DFT results

TlCl (Fm-3m) by r²SCAN -> shear modulus 7 GPa, Young's modulus 18 GPa; vs experiment: TlCl (Pm-3m): shear modulus 9.3 GPa, Young's modulus 25 GPa
Ni2FeCl7 (P-1) by r²SCAN+rVV10 -> largest atomic moment 3.87 μB, magnetisation 0.06 T, lead of parallel spins over the best other order -14 meV per magnetic atom
ε-TiH2 (I4/mmm) by PBE -> energy of formation -0.49 eV/atom; vs experiment: formation enthalpy -144.3 kJ/mol (298.15 K)
ZrP2O7 (Pnnm) by r²SCAN -> calculated band gap 4.90 eV
tetragonal Pd2CsAs2 (#123) by r²SCAN -> net moment 0.08 μB/atom
orthorhombic BeU2Si4B3 (#25) by r²SCAN -> density 8.00 g/cm³, energy above competing phases 132 meV/atom, cohesive energy 5.44 eV/atom, states at Fermi level 0.45 per eV per atom
KSbS2 (Fdd2) by HSE06+D3 -> calculated band gap 2.44 eV; vs experiment: KSbS2 (C2/c): band gap 1.67 eV (polycrystal, 300 K, database entry flagged as not calculated)
hexagonal OsHfGe (#189) by r²SCAN -> energy of formation -0.64 eV/atom
Cs2MgCrH6 (P-3m1) by r²SCAN -> density 3.29 g/cm³, energy above competing phases 1 meV/atom, cohesive energy 2.33 eV/atom
tetragonal Mn2Cs3P2H (#139) by r²SCAN -> calculated band gap 0.56 eV
KNiMoF6 (F-43m) by r²SCAN+U -> density 3.82 g/cm³, energy above competing phases 29 meV/atom
triclinic C3H6S4 (#1) by r²SCAN+D4 -> volume 14.0 Å³/atom